PtSe<sub>2</sub>Br<sub>6</sub> [P-1] / r2SCAN+rVV10 / theoretical band gap 1.1 eV
yttrium fluoride [P6<sub>3</sub>/mmc] / hybrid DFT (HSE06) / theoretical band gap 9.8 eV
V<sub>2</sub>AsCl [R-3m] / hybrid DFT (HSE06) / theoretical band gap 2.4 eV
BaGeTeO<sub>6</sub> [P312] / DFT (r2SCAN) / theoretical band gap 3.9 eV
LaGdAl<sub>2</sub>O<sub>6</sub> [Pmn2<sub>1</sub>] / DFT (r2SCAN) / theoretical band gap 4.3 eV
Nb<sub>6</sub>SnSb [Pm-3] / DFT (PBE) / theoretical band gap 0.0 eV
CaY<sub>2</sub>HfO<sub>6</sub> [R3] / hybrid DFT (HSE06) / theoretical band gap 6.3 eV
TeO2 [P21/c] / hybrid DFT (HSE06) / theoretical band gap 4.1 eV [experimental value: TeO2 (α, P41212): optical gap 3.75 eV]
gadolinium nitride [Fm-3m] / DFT (r2SCAN) / theoretical band gap 0.0 eV [experimental value: GdN (Fm-3m): band gap 0.95 eV (film, 95 nm, optical absorption)]
NaCl-type ZrSe / DFT (r2SCAN) / theoretical band gap 0.0 eV
RbOCN [Ama2] / DD-r2SCANH with spin-orbit coupling / theoretical band gap 8.7 eV
YSCl [Pmmn] / hybrid DFT (HSE06) / theoretical band gap 3.9 eV
Rb2LiInBr6 [Fm-3m] / hybrid DFT (HSE06) / theoretical band gap 2.9 eV
Fe<sub>2</sub>IrTcO<sub>8</sub> [P-1] / DFT (r2SCAN) / theoretical band gap 0.0 eV
LaSeCl [Pnma] / hybrid DFT (HSE06) / theoretical band gap 2.1 eV
BaGeO3 [P212121] / hybrid DFT (HSE06) / theoretical band gap 5.5 eV
NaB2CN [Pmmn] / hybrid DFT (HSE06) / theoretical band gap 1.7 eV
lithium thioindate [Pna2<sub>1</sub>] / hybrid DFT (HSE06) / theoretical band gap 3.4 eV [experimental value: band gap 3.59 eV (298 K)]
KDA (potassium dihydrogen arsenate) [I-42d] / hybrid DFT (HSE06) / theoretical band gap 6.3 eV
FeOCl-type zirconium nitride bromide / hybrid DFT (HSE06) / theoretical band gap 2.9 eV
Rb<sub>2</sub>BaCrSe<sub>4</sub> [Fmm2] / DFT (r2SCAN) / theoretical band gap 1.1 eV
Cu<sub>2</sub>GeTe<sub>2</sub>Se [Cc] / hybrid DFT (HSE06) / theoretical band gap 0.2 eV
TlInCl<sub>2</sub> [Fm-3m] / DD-RSH-CAM with spin-orbit coupling / theoretical band gap 2.3 eV
thorium dioxide [P4/nmm] / DFT (r2SCAN) / theoretical band gap 2.7 eV [experimental value: ThO2 (Fm-3m): optical gap 6.0 eV (approximate value)]